r2SCAN+rVV10 run on Dy3SnSe2 (Immm) finished: shear modulus = 47 GPa, Young's modulus = 116 GPa
the RPA on the rivals' mixture (on r2SCAN's orbitals) run on ordered Hf₀.₈Zr₀.₂N (I4/m, no. 87) finished: energy above the rivals' mixture by the RPA = 40 meV per atom
r²SCAN run on Hf₂Y₂N₃ (R3̄m, no. 166) finished: net moment = 0.00 μB/atom
r2SCAN+rVV10 run on Al₂MgSiN₄ (I4̄2m, no. 121) finished: net moment = 0.00 μB/atom
r2SCAN+rVV10 run on trirutile Ta₂ZnO₆, (100)-oriented surface finished: surface energy = 1.36 J/m2
r2SCAN+rVV10, with independent particles run on Ta₃CrS₆ (P6₃22, no. 182) finished: film's extinction coefficient k at 365 nm = 1.36, film's refractive index n at 365 nm = 2.95
r2SCAN+rVV10 run on luzonite-type In₀.₇₅Ga₀.₂₅As (P4̄3m, no. 215), (100)-oriented surface finished: surface energy = 0.91 J/m2
r²SCAN run on Pd₂KSe₃ (R3̄m, no. 166), (0001)-oriented surface finished: ionization energy = 3.73 eV
r2SCAN+rVV10 run on BiTlP₂Se₆ (P2₁/c, no. 14) finished: volume = 26.7 Å³/atom; vs observed: volume 26.36 Å³/atom (273 K, diffraction)
r²SCAN run on GaNb₂C MAX phase finished: spin polarisation of the current, negative for the minority spin = 0.00 %, lowest plasma frequency of any direction = 2.83 eV, highest plasma frequency of any direction = 5.17 eV, resistivity times mean free path = 13.4 10⁻¹⁶ Ω m², resistivity times mean free path, along the best axis = 10.8 10⁻¹⁶ Ω m², resistivity times mean free path, along the worst axis = 26.5 10⁻¹⁶ Ω m²
r²SCAN run on In₂Zn₃Se₆ (R3, no. 146) finished: energy of formation = -0.77 eV/atom
DD-RSH-CAM with spin-orbit coupling run on SrSiO3 (P-1) finished: theoretical band gap = 8.55 eV
r2SCAN with independent particles and HSE06's gap run on W₂AgYO₈ (C2/m, no. 12) finished: Abbe number = 30.2, spread of the onset of absorption between polarisations = 0.13 eV, electronic permittivity by independent particles = 4.48, limiting solar efficiency of a film 500 nm thick = 0.0 %, absorption coefficient at 589 nm = 0.00 per μm
Boltzmann equation in r2SCAN+rVV10 run on ordered chalcopyrite SnZnP₂ finished: share of the lattice thermal conductivity that is tunnelling between modes at 300 K by the Boltzmann equation in r2SCAN = 0.43 %, ratio of the best direction's lattice thermal conductivity to the worst's at 300 K by the Boltzmann equation in r2SCAN = 1.03, lattice thermal conductivity in its worst direction at 300 K by the Boltzmann equation in r2SCAN = 39.87 W/(m K), mean width of the phonons, as a share of their frequency, at 300 K by the Boltzmann equation in r2SCAN = 0.34 %, mean lattice thermal conductivity at 300 K by the Boltzmann equation in r2SCAN = 40.28 W/(m K), mean lattice thermal conductivity in r2SCAN with dispersion forces at 300 K in grains of 20 nm = 4.4 W/(m K); vs observed: thermal conductivity 4.2 W/(m K) (polycrystal, 300 K, flash thermal diffusivity)
r2SCAN+rVV10, without spin-orbit coupling, over all directions run on Ga₂CuAsTe₂ (I4̄m2, no. 119) finished: mean electron mass = 0.07 m_e
r²SCAN run on perovskite ScPrO₃ finished: density = 5.92 g/cm³, energy above competing phases = -59 meV/atom; vs observed: density 5.965 g/cm³ (perovskite, from unit-cell volume)
AMSET without the carriers' screening of phonons (r2SCAN's bands fitted to HSE06's, with spin-orbit coupling) run on ordered Mg₀.₂Cd₀.₈Se (I4̄, no. 82) finished: share of polar phonons in the pure crystal's scattering of electrons at 600 K = 96 %, ratio of the best axis's peak power factor with electrons at 600 K by AMSET to the worst axis's at that doping = 1.0, peak power factor with electrons at 600 K by AMSET along the best axis = 3.6 μW/(cm K²), conductivity with 10¹⁹ electrons per cm³ at 600 K by AMSET = 137 S/cm, mobility with 10¹⁹ electrons per cm³ at 600 K by AMSET = 86 cm²/(V s)
r²SCAN run on In₂HgCu₂ (P4/mbm, no. 127) finished: net moment = 0.00 μB/atom
HSE06, on the structure from r2SCAN+rVV10, of the electrons alone, at long wavelengths run on Bi₂TeSe₂ (Pnma, no. 62) finished: birefringence in HSE06 = 0.974, refractive index in HSE06 = 3.921
r²SCAN run on NbTi₂O (Cmmm, no. 65), (130)-oriented surface finished: surface energy = 2.39 J/m2
r²SCAN run on AlCo₅Sc₁₂ (Immm, no. 71) finished: density = 4.14 g/cm³, energy above competing phases = 17 meV/atom, cohesive energy = 4.41 eV/atom, states at Fermi level = 0.74 per eV per atom
Boltzmann equation in r2SCAN+D4, with S's mass set to 79 run on AlSiS (R3̄m, no. 166), temperature: 300, mass of: S, mass: 79.0 finished: mean lattice thermal conductivity at 300 K by the Boltzmann equation in r2SCAN, with one element's mass changed = 27.26 W/(m K), lattice thermal conductivity in its best direction at 300 K by the Boltzmann equation in r2SCAN, with one element's mass changed = 39.74 W/(m K), lattice thermal conductivity in its worst direction at 300 K by the Boltzmann equation in r2SCAN, with one element's mass changed = 2.30 W/(m K), ratio of the best direction's lattice thermal conductivity to the worst's at 300 K by the Boltzmann equation in r2SCAN, with one element's mass changed = 17.28, mean lattice thermal conductivity with one isotope of each element at 300 K by the Boltzmann equation in r2SCAN, with one element's mass changed = 28.32 W/(m K), mean width of the phonons, as a share of their frequency, at 300 K by the Boltzmann equation in r2SCAN, with one element's mass changed = 0.56 %
r²SCAN run on C15 Ni₂Ca finished: energy of formation = -0.12 eV/atom
r²SCAN run on C49 TiSi₂, (151)-oriented surface finished: work function = 4.38 eV; vs observed: TiSi2 (Fddd): work function 4 eV (approximate mid-value of reported values)